{"formula": "AlVO4", "sg": "F-43m", "xc": "GGA-PBEsol", "Poisson's ratio ν_H in the Hill approximation": 0.395, "polycrystalline longitudinal sound velocity [km s⁻¹]": 8.356, "polycrystalline transverse sound velocity [km s⁻¹]": 3.485, "θ_D from the mean sound velocity [K]": 424.8}
{"formula": "RbMgSb", "sg": "P4/nmm", "case": "pressurized to 0.5 GPa", "xc": "DD-PBE0", "calculated lowest direct bandgap [eV]": 1.907}
{"formula": "Ti2Te3", "sg": "R-3m", "xc": "r²SCAN+rVV10", "density of states N(E) averaged over approximately E_F ± 0.2 eV [states/eV per atom]": 0.773, "DOS spin polarization near E_F [%]": 92.69, "max. atomic spin moment m_s [μB]": 0.975}
{"formula": "ordered In0.25Al0.75P0.75Sb0.25", "sg": "Amm2", "xc": "r²SCAN", "lowest Γ-point phonon frequency excluding acoustic modes (imaginary reported as negative) [1/cm]": 37.31}
{"formula": "ordered K0.4Na0.6H", "sg": "C2/m", "xc": "GGA-PBEsol", "V/N [Å³ per atom]": 17.0}
{"formula": "Ta3W2V", "sg": "P4/mmm", "xc": "SevenNet-l3i5 (machine-learned potential)", "V/N [Å³ per atom]": 16.6}
{"formula": "CoPt2Ni2", "sg": "I4mm", "xc": "HSE", "net spin moment [μB/atom]": 0.99}
{"formula": "SrCu2GeSi", "sg": "I4mm", "xc": "PET-OMat-S (machine-learned potential)", "arithmetic mean of the Voigt and Reuss shear moduli [GPa]": 46.37, "E_Hill [GPa]": 115.6, "elastic tensor component C11 [GPa]": 148.4, "elastic tensor component C12 [GPa]": 21.47, "elastic tensor component C13 [GPa]": 52.93, "elastic tensor component C33 [GPa]": 132.3}
{"formula": "NbAs", "sg": "I4_1md", "case": "+5.4% [100]/[001] shear strain", "xc": "r²SCAN", "calculated band gap [eV]": 0.00, "experiment": "unstrained NbAs (I41md): band gap 0 eV (metallic, no gap)"}
{"formula": "BaMgSiSn2", "sg": "I-4m2", "case": "lattice parameters set to BaMgGaSn2 values", "xc": "r²SCAN", "lowest Γ-point phonon frequency excluding acoustic modes (imaginary reported as negative) [1/cm]": 47.35}
{"formula": "Ba3TiSe5", "sg": "I4/mcm", "xc": "r²SCAN", "formation energy per atom [eV per atom]": -2.06}
{"formula": "RbClF2", "sg": "R-3m", "xc": "r²SCANh", "calculated band gap [eV]": 4.90}
{"formula": "Gd6TeO12", "sg": "R-3", "xc": "GGA-PBEsol", "remark": "without LO-TO splitting", "top zone-centre optical mode [1/cm]": 661}
{"formula": "Ca2Pt3Au3Al4", "sg": "Cmmm", "xc": "MS-PBEl", "remark": "doubtful: the cell and its end members may not have kept one structure", "mixing energy relative to CaPt3Al2 and CaAu3Al2 in the P6/mmm structure [meV atom⁻¹]": 23.28}
{"formula": "SOCl2", "sg": "P2_1/m", "xc": "PBEsol+D3", "remark": "doubtful: it relaxed to a cell whose proportions differ from the given one's by over 8%", "lowest Γ-point phonon frequency excluding acoustic modes (imaginary reported as negative) [1/cm]": 45.63}
{"formula": "Li6PO5I", "sg": "F-43m", "xc": "HSE", "remark": "doubtful: it includes the strain energy of another functional's geometry", "formation energy per atom [eV per atom]": -2.18}
{"formula": "PtAu5", "sg": "Cmmm", "xc": "r²SCAN+rVV10", "density of states N(E) averaged over approximately E_F ± 0.2 eV [states/eV per atom]": 0.291}
{"formula": "In2AlAs2P", "sg": "Cm", "xc": "PBEsol0", "calculated lowest direct bandgap [eV]": 1.954}
{"formula": "ordered Mg0.4Zn0.2Cd0.4O", "sg": "Imm2", "xc": "r²SCAN+D3(BJ)-ATM", "remark": "doubtful", "direction-averaged optical dielectric constant": 4.141, "directionally averaged long-wavelength refractive index": 2.035}
{"formula": "ScY2N3", "sg": "Immm", "xc": "r²SCAN", "lowest Γ-point phonon frequency excluding acoustic modes (imaginary reported as negative) [1/cm]": 60.52}
{"formula": "ordered Mg0.5Cd0.5Te", "sg": "R3m", "xc": "MACE-MPA-0 (machine-learned potential)", "V/N [Å³ per atom]": 35.7}
{"formula": "SrTe", "sg": "P6_3/mmc", "case": "+1.2% [11-20] uniaxial strain", "xc": "HSE", "calculated lowest direct bandgap [eV]": 2.911, "experiment": "unstrained SrTe (Fm-3m): smallest direct gap 3.6 eV (optical spectroscopy)"}
{"formula": "BeMn2O3", "sg": "Imm2", "case": "lattice parameters set to BeZn2O3 values", "xc": "PET-OMat-S (machine-learned potential)", "lowest Γ-point phonon frequency excluding acoustic modes (imaginary reported as negative) [1/cm]": 106.0}
{"formula": "Ir3Cu", "sg": "P4/mmm", "xc": "HISS", "density of states N(E) averaged over approximately E_F ± 0.2 eV [states/eV per atom]": 0.490, "average Fermi velocity [10⁵ m/s]": 6.999, "arithmetic mean of the Voigt and Reuss shear moduli [GPa]": 177.6, "E_Hill [GPa]": 447.1, "elastic tensor component C11 [GPa]": 623.9, "elastic tensor component C12 [GPa]": 156.9}
{"formula": "Ni2AuCu", "sg": "Cmmm", "xc": "PET-OMat-S (machine-learned potential)", "V/N [Å³ per atom]": 12.9}
{"formula": "CoCuW2P4", "sg": "P-3m1", "xc": "r²SCAN", "resistivity ρ at 300 K [uOhm cm]": 35.6}
{"formula": "MgSb4O8", "sg": "P-1", "xc": "HSE", "V/N [Å³ per atom]": 14.5}
{"formula": "Cs2NiBr5", "sg": "I4mm", "xc": "HSE", "calculated band gap [eV]": 1.13}
{"formula": "CoAsO4", "sg": "C2/m", "case": "at 6 GPa", "xc": "rVV10", "V/N [Å³ per atom]": 9.8}
{"formula": "ordered Ta0.75Nb0.25W", "sg": "Cmmm", "xc": "PBEsol+DMFT", "calculated band gap [eV]": 0.00}
{"formula": "Sc3CdGa2", "sg": "P4/mmm", "xc": "optB88-vdW", "remark": "doubtful: it includes the strain energy of another functional's geometry", "formation energy per atom [eV per atom]": -0.52}
{"formula": "Ta2Mn2Ir3Rh", "sg": "Fmmm", "xc": "PET-OMat-S (machine-learned potential)", "polycrystalline transverse sound velocity [km s⁻¹]": 2.740, "θ_D from the mean sound velocity [K]": 370.0}